{"formula": "RbLiWO4", "sg": "I-4, #82", "case": "neutral O-site vacancy (V(O)), supercell of 28 atoms", "xc": "DD-r²SCANH", "computed largest gap near EF [eV]": 5.721, "computed energy separation between the highest filled and lowest empty states [eV]": 5.721}
{"formula": "Mg5Zn3O8", "sg": "P2/m", "xc": "HISS", "computed largest gap near EF [eV]": 5.932, "computed energy separation between the highest filled and lowest empty states [eV]": 5.932}
{"formula": "Ga2Al4P3Sb3", "sg": "P-4m2, #115", "case": "substitutional In impurity at the Ga site (In(Ga)), In doping level: 12.5%", "xc": "mTASK", "computed largest gap near EF [eV]": 1.434, "computed energy separation between the highest filled and lowest empty states [eV]": 1.434}
{"formula": "SrTiP2O8", "sg": "C2/c, #15", "case": "substitutional Cl impurity at the O site (Cl(O)) (site 4 of 4), Cl doping level: 3.12%", "xc": "r²SCAN+rVV10", "computed largest gap near EF [eV]": 2.883, "computed energy separation between the highest filled and lowest empty states [eV]": 0.000, "lab value": "undoped SrTiP2O8 (phase not stated): optical gap 3.6 eV (UV absorption edge, UV-Vis absorption)"}
{"formula": "SnGe2Te3", "sg": "Cm, #8", "case": "neutral Te-site vacancy (V(Te)) (site 4 of 6), supercell of 36 atoms", "xc": "HSE", "computed largest gap near EF [eV]": 0.521, "computed energy separation between the highest filled and lowest empty states [eV]": 0.521}
{"formula": "Al7P4As3", "sg": "Cm", "case": "neutral Al vacancy (site 4 of 7), 42-atom cell", "xc": "HSE", "computed largest gap near EF [eV]": 1.058, "computed energy separation between the highest filled and lowest empty states [eV]": 0.571, "total magnetic moment per cell [Bohr magnetons]": 3, "maximum spin magnetic moment on a single atom [Bohr magnetons]": 0.386}
{"formula": "Ba7Tl13ZnS14", "sg": "R3, #146", "xc": "rVV10", "computed largest gap near EF [eV]": 0.781, "computed energy separation between the highest filled and lowest empty states [eV]": 0.200}
{"formula": "CaWO4", "sg": "C2/c, #15", "case": "substitutional Ba impurity at the Ca site (Ba(Ca)), substituted fraction x = 1/4", "xc": "HSE", "computed largest gap near EF [eV]": 5.949, "computed energy separation between the highest filled and lowest empty states [eV]": 5.949}
{"formula": "Sr2SnO4", "sg": "Cmce, #64", "xc": "vdW-DF", "computed largest gap near EF [eV]": 3.046, "computed energy separation between the highest filled and lowest empty states [eV]": 3.046, "lab value": "optical gap 4.6 eV (roughly, at an unstated temperature, by optical absorption)"}
{"formula": "Sc6Al2PO11", "sg": "P1, #1", "case": "far configuration", "xc": "HSEsol", "computed largest gap near EF [eV]": 2.927, "computed energy separation between the highest filled and lowest empty states [eV]": 2.927}
{"formula": "Si4C", "sg": "C2, #5", "xc": "r²SCAN", "computed largest gap near EF [eV]": 0.730, "computed energy separation between the highest filled and lowest empty states [eV]": 0.730, "lab value": "Si0.8C0.2 (alloy, amorphous): band gap 2.0 eV (film, plasma-deposited from SiH4 and C2H4)"}
{"formula": "MgCrP2O7", "sg": "C2, #5", "case": "substitutional As impurity at the P site (As(P)), As doping level: 12.5%", "xc": "vdW-DF", "computed largest gap near EF [eV]": 0.820, "computed energy separation between the highest filled and lowest empty states [eV]": 0.820}